Computed values

Crystal	Space group	Case	Functional	Remark	Computed bandgap energy [eV]	measured
MgSbSe2Br(110)	C2/m, No. 12	11.3 Å thin film	LAK	-	2.0	-
TlF	Pbcm, No. 57	-	DFT (LDA)	-	2.6	-
PdCu3	I4/mmm, No. 139	-	DFT-r2SCAN	-	0.0	PdCu3 (Fm-3m): band gap = 0 eV (a metal, no gap)
Bi2Sb4SeTe8	C2/m, No. 12	two-dimensional (2D) nanosheet, 2 ML	HSEsol	-	0.7	-
TiBi	P213	-	MS-PBEl	-	0.0	-
Ti4RhAg(110)	P4/mmm, No. 123	8.5 Å thin film	HISS	-	0.0	-
orthorhombic-I HfO2(010)	-	5.0 Å thin film	DFT-HSE06	-	5.4	bulk HfO2 (P21/c): band gap = 5.9 eV
Sn3Bi6SbAs2	C2/m, No. 12	-	DFT-r2SCAN	-	0.0	-
SrRhZn	-	(100) film, about 9 Å thick (on the ordered crystal's own axes), with Cu for the outermost Rh	DFT-HSE06	-	0.0	-
Ti6SnSb2(10-10)	P-62m, No. 189	18.6 Å thin film	HISS	-	0.0	-
VTlF2	-	(11-20) slab, ~10 Å thick, indexed on the ordered crystal's axes, outermost Tl replaced by In	DFT-r2SCAN	-	0.0	-
Ta3Si4	I4/mmm, No. 139	-	rMS-RPBEl	-	0.0	-
LaAlSi2(11-20)	P-3m1, No. 164	6.2 Å thin film	DFT-HSE06	-	0.0	-
Pt2Ag3(10-11)	R-3m, No. 166	4.8 Å thin film	r²SCAN+SOC	-	0.0	-
Zr3TiN4(100)	I4/mmm, No. 139	9.0 Å thin film	DFT (LDA)	-	0.0	-
ScTa4Fe5	P4/mmm, No. 123	-	HISS	-	0.0	-
Li2GeF6(001)	P4_2/mnm, No. 136	8.8 Å thin film	DFT-HSE06	-	8.8	-
In2ZrTe3(010)	C2/m, No. 12	6.4 Å thin film	HSEsol	-	0.4	-
Zr3Ti2Zn(110)	P4/mmm, No. 123	4.3 Å thin film	DFT-HSE06	-	0.0	-
MnCo2Se6	C2/m	-	DFT-HSE06	-	0.0	-
Bi3AsSe2(010)	C2/c, No. 15	13.8 Å thin film	DFT-HSE06	-	0.0	-
EuI2(100)	Pnma, No. 62	12.1 Å thin film	DFT-HSE06	-	3.3	-
CdGeO3	C2/c	(001) surface, 5.3 Å film	DFT-HSE06	-	3.0	-
Fe3Co2Ni(11-20)	P3m1, No. 156	7.3 Å thin film	DFT-HSE06	not the ground state	0.0	-